Simulation summary

FeSi2, (110) film, about 8 Å thick, with Co for the outermost Fe | DFT (LDA) | calculated band gap 0.00 eV
FeAl (iron monoaluminide) (#74), (001) surface, 12.3-Å-thick slab | hybrid DFT (HSE06) | calculated band gap 0.00 eV; vs lab value: bulk FeAl (Pm-3m): band gap = 0 eV (metallic, no gap)
(100) Zn₄HgTe₅ surface (#119), 6.5-Å-thick slab | WC | calculated band gap 1.64 eV
Sn₂Ca₄N (#141) | HSEsol | calculated band gap 0.00 eV
Au₄Ni₃La₂ (#69) | DFT (r2SCAN) | calculated band gap 0.00 eV
CrS₂ (chromium disulfide) (#160), isolated sheet, 3-layer | DFT (LDA) | calculated band gap 0.61 eV
Ti2Co3Al (Cmmm) | N12 | calculated band gap 0.00 eV
(110) NiMgN surface (#123), 6.6-Å-thick slab | hybrid DFT (HSE06) | calculated band gap 0.00 eV
BeZnS2 (Pmc21), (010) surface, 6.3 Å film | HSEsol | calculated band gap 4.25 eV
(110) GaRuCrV surface (#216), 4.2-Å-thick slab | DFT-PBEsol (remark: doubtful) | calculated band gap 0.00 eV
YbCsS₂ (#166) | HSE12s (remark: 4f levels left out) | calculated band gap 3.03 eV
(001) Ge₅Si surface (#12), 10.2 Å thick hydrogen-passivated film | HSEsol | calculated band gap 1.83 eV
(110) Ga₂Ba₃ surface (#15), 18.4-Å-thick slab | hybrid DFT (HSE06) | calculated band gap 0.00 eV
Y2Au (Pnma) | HISS | calculated band gap 0.00 eV
InCaLiF₆ (#143) | PBEsol+D3(BJ) | calculated band gap 4.49 eV
Al₄Co₂Ir (#166) | hybrid DFT (HSE06) | calculated band gap 0.00 eV